First-principles data

HSE run on tetragonal Ta2NbIr in No. 123 finished: V/N = 17 Å³/atom
PET-MAD-S 1.6 (machine-learned potential) run on orthorhombic copper germanium selenide finished: V/N = 22 Å³/atom; vs measured: Cu2GeSe3 (Cc): volume 21.48 Å³/atom (293 K, diffraction)
vdW-DF3-opt1 run on BeCd4Se2Te3 in Cm finished: V/N = 29 Å³/atom
r2SCAN+D3(BJ)-ATM run on Cd2SeS in P-4m2, 2 + 2 superlattice finished: V/N = 27 Å³/atom
rev-vdW-DF2 run on SrMgZn in P4/nmm finished: V/N = 28 Å³/atom
PET-OMAD-S (machine-learned potential) run on orthorhombic Sc2CdGa in No. 71 finished: V/N = 20 Å³/atom
PET-OMAD-S (machine-learned potential) run on Ge4Si in C2/m finished: V/N = 22 Å³/atom
HSE run on monoclinic FeCoNi3 in No. 8 (remark: doubtful: the cell isn't fully relaxed) finished: V/N = 12 Å³/atom
r²SCAN run on MgRuTe in F-43m finished: V/N = 20 Å³/atom
r²SCAN run on rhombohedral Ga4AlPAs4 in No. 160, (0001) in-plane biaxial strain of -2.25% finished: V/N = 21 Å³/atom
OFR2 run on monoclinic BaW2Se6 in No. 12 finished: V/N = 28 Å³/atom
PET-OMat-S (machine-learned potential) run on cubic CrCo2Zn in No. 225 finished: V/N = 11 Å³/atom
optB88-vdW run on trigonal dititanium carbide in No. 164 finished: V/N = 13 Å³/atom
TM run on tetragonal ScPtCu in No. 107 finished: V/N = 16 Å³/atom
optB88-vdW run on rhombohedral TiTeH2 in No. 166 finished: V/N = 13 Å³/atom
HSE run on Nb8Ni3Ru in C2/m, -2% biaxial strain in the (001) plane finished: V/N = 15 Å³/atom
LDA+U run on orthorhombic MgCd3S2Te2 in No. 42 finished: V/N = 28 Å³/atom
DFT-LDA run on Ti2CoAl3 in R-3m, at 8 GPa finished: V/N = 13 Å³/atom
HISS run on rhombohedral FrOsF6 in No. 148 finished: V/N = 20 Å³/atom
OFR2 run on hexagonal Ni2Si3 in No. 194 finished: V/N = 13 Å³/atom
SevenNet-0 (machine-learned potential) run on tetragonal ErIrSi3 in No. 107 finished: V/N = 17 Å³/atom
SevenNet-0 (machine-learned potential) run on tetragonal Ba2V2Se2OF2 in No. 139, +0.75% strain applied along the [100] axis (remark: not the ground state) finished: V/N = 21 Å³/atom
SCC-DFTB (tight binding) run on diamond (carbon), (110) in-plane biaxial strain of +2.4% finished: V/N = 6 Å³/atom; vs measured: unstrained C (Fd-3m): volume 5.67 Å³/atom (diffraction)
HSE run on GaNbO4 in F-43m finished: V/N = 25 Å³/atom; vs measured: GaNbO4 (C2): volume 12.59 Å³/atom (diffraction)